Calculated properties

- orthorhombic MnTe (manganese telluride) (Cmcm): DFT-PBEsol lattice parameter b 7.336 Å
- orthorhombic SiO₂ (silica) (Pna2₁), +2.4% uniaxial strain along [001]: DFT-PBEsol (remark: doubtful) lattice parameter b 7.022 Å
- orthorhombic HfZrN (Cmmm): DFT-PBE (remark: doubtful) lattice parameter b 7.686 Å
- monoclinic MnCoGeSi (P2₁), +2% biaxial strain in the (001) plane: DFT-PBEsol (remark: doubtful) lattice parameter b 4.600 Å, lattice parameter c 4.482 Å, ⟨d_NN⟩ 2.336 Å, shortest bond length from Mn to its first coordination sphere 2.330 Å, longest Mn–X distance (X = first-shell neighbor) 2.901 Å, strain component in the direction normal to (001) -1.338 %
- orthorhombic PdSeS (Pca2₁), +3% uniaxial strain along [010]: rev-vdW-DF2 (remark: doubtful) lattice parameter b 7.606 Å
- monoclinic SnWSe₄ (P2/m), at 3 GPa: rev-vdW-DF2 lattice parameter b 3.524 Å, lattice parameter c 6.873 Å, calculated density 7.631 g/cc, ⟨d_NN⟩ 2.564 Å, shortest bond length from Sn to its first coordination sphere 2.768 Å, longest Sn–X distance (X = first-shell neighbor) 2.786 Å
- orthorhombic SnO (tin monoxide) (Pmn2₁), +1% uniaxial strain along [001]: PBE+D3(BJ) (remark: doubtful) lattice parameter b 5.706 Å, lattice parameter c 3.906 Å
- InHgAsS3 (Cc): DFT-PBE (remark: doubtful) lattice parameter b 11.73 Å, lattice parameter c 8.230 Å, conventional unit-cell parameter β 110.5 °
- AuCuSn8 (C222), -1% uniaxial strain along [010]: DFT-PBE lattice parameter b 11.61 Å
- CrB-type YbSi (Cmcm): DFT (r2SCAN) lattice parameter b 10.49 Å, calculated density 7.669 g/cc; vs observed: density 8.169 g/cm³ (X-ray)
- MgSn3O4 (Cm), -1.2% uniaxial strain along [001]: PBE+D3(BJ) lattice parameter b 4.376 Å, lattice parameter c 11.36 Å, calculated density 5.830 g/cc, ⟨d_NN⟩ 2.097 Å, shortest bond length from O to its first coordination sphere 1.967 Å, longest O–X distance (X = first-shell neighbor) 2.747 Å
- monoclinic LiNiO₂ (lithium nickel oxide) (C2/m), +3% biaxial strain in the (100) plane: DFT-PBEsol lattice parameter b 2.855 Å, lattice parameter c 5.189 Å, calculated density 4.744 g/cc, ⟨d_NN⟩ 1.972 Å, strain component in the direction normal to (100) -2.752 %; vs observed: unstrained LiNiO2 (rhombohedral CsCl2I type, R-3m): density 4.81 g/cm³
- In₂S₃ (indium sulfide), 2D form: DFT-PBEsol (remark: doubtful) lattice parameter b 9.783 Å
- ZrMoSe₄, 2D form, +0.5% uniaxial strain in its plane, at right angles to a shortest lattice vector: DFT-PBEsol lattice parameter b 6.037 Å
- orthorhombic GaB₃N₄ (Imm2), at 3 GPa: r²SCAN+rVV10 (remark: doubtful: two programs disagree under rev-vdW-DF2) lattice parameter b 12.42 Å
- monoclinic Y₂Cl₃ (yttrium sesquichloride) (C2/m), +1.2% biaxial strain in the (001) plane: DFT-PBE lattice parameter b 3.891 Å, calculated density 3.424 g/cc, ⟨d_NN⟩ 2.739 Å, shortest bond length from Cl to its first coordination sphere 2.711 Å, longest Cl–X distance (X = first-shell neighbor) 2.829 Å, strain component in the direction normal to (001) -0.524 %; vs observed: Y2Cl3 (C2/m): a = 15.144, b = 3.825, c = 10.077 Å (powder, Guinier X-ray diffraction, on the paper's own axes)
- orthorhombic AlBP₂ (Amm2): rev-vdW-DF2 (remark: doubtful) lattice parameter b 6.861 Å
- orthorhombic InNa₃Se₂ (Pmmm): DFT (r2SCAN) (remark: doubtful: the k-mesh, or the interpolation on it, may be too coarse) lattice parameter b 5.424 Å, calculated density 3.005 g/cc, ⟨d_NN⟩ 2.774 Å, shortest bond length from Se to its first coordination sphere 2.712 Å
- orthorhombic GeSiO₄ (Fmmm), at 6 GPa: DFT-PBE lattice parameter b 12.71 Å, lattice parameter c 13.29 Å, calculated density 2.383 g/cc
- orthorhombic GaB₃N₂P₂ (Pmm2): PBE+D3(BJ) (remark: doubtful) lattice parameter b 6.701 Å
- orthorhombic GaB₃N₂Sb₂ (Pmm2): rVV10 (remark: doubtful) lattice parameter b 6.254 Å
- PbO (lead(II) oxide), 2D form: DFT-PBEsol (remark: doubtful) lattice parameter b 3.510 Å, ⟨d⟩ from the Pb site to its 3 NNs 2.350 Å
- monoclinic Pb₃SnTi₂O₉ (Cm), -0.5% uniaxial strain along [010]: DFT (LDA) lattice parameter b 5.527 Å
- Ba3LaAs2 (Immm): DFT-PBEsol (remark: doubtful) lattice parameter b 4.945 Å
- orthorhombic AuO₂ (gold dioxide) (Fmmm): r²SCAN+rVV10 (remark: doubtful: two programs disagree under rev-vdW-DF2) lattice parameter b 6.518 Å, lattice parameter c 9.495 Å
- monoclinic Sc₂Te₃ (scandium(III) telluride) (C2/c), +3% biaxial strain in the (001) plane: DFT-PBEsol lattice parameter b 7.501 Å, lattice parameter c 7.334 Å, calculated density 6.029 g/cc, ⟨d_NN⟩ 2.914 Å, shortest bond length from Sc to its first coordination sphere 2.907 Å, longest Sc–X distance (X = first-shell neighbor) 3.035 Å; vs observed: unstrained Sc2Te3 (hexagonal): density 5.29 g/cm³ (298 K)
- orthorhombic TlCuO (Cmcm): DFT-PBEsol (remark: doubtful) lattice parameter b 7.413 Å
- α-bismuth triborate: DFT-PBE (remark: doubtful) lattice parameter b 5.578 Å; vs observed: a = 7.12, b = 4.995, c = 6.508 Å (four-circle X-ray diffraction, on the paper's own axes)
- AgCuO2 (C2/m), -2% biaxial strain in the (001) plane: DFT-PBE lattice parameter b 2.765 Å, lattice parameter c 6.016 Å, calculated density 6.540 g/cc, ⟨d_NN⟩ 1.927 Å, shortest bond length from O to its first coordination sphere 1.861 Å, longest O–X distance (X = first-shell neighbor) 1.861 Å; vs observed: AgCuO2 (C2/m): a = 6.076, b = 2.809, c = 5.873 Å (neutron powder diffraction, on the paper's own axes)
- AuCuO4 (Amm2), at 1 GPa: PBE+D3(BJ) (remark: doubtful) lattice parameter b 2.992 Å, ⟨d_NN⟩ 1.976 Å, shortest bond length from Au to its first coordination sphere 2.027 Å, longest Au–X distance (X = first-shell neighbor) 2.029 Å
- orthorhombic NaNiO₂ (sodium nickel oxide) (Cmcm), no spin: DFT-PBEsol (remark: doubtful) lattice parameter b 5.408 Å
- GeS (germanium monosulfide), 2D form, +1.2% uniaxial strain in its plane, at right angles to a shortest lattice vector: DFT-PBEsol (remark: doubtful) lattice parameter b 4.081 Å